Simulation summary

| crystal | symmetry | case | functional | computed max. energy gap near E$_F$ [eV] | computed energy gap between occupied and unoccupied states [eV] | observed |
|---|---|---|---|---|---|---|
| tetragonal rutile SnO$_2$ | - | neutral hydrogen interstitial, 24 atoms per supercell | LDA | 0.734 | 0.000 | undoped SnO2 (rutile, P42/mnm): band gap = 3.8 eV (powder, UV-vis-NIR diffuse reflectance) |
| CaH$_{12}$O$_6$I$_2$ | P321, #150 | selenium dopant on an iodine site, 1/4 substitution | PBEsol | 2.201 | 0.245 | - |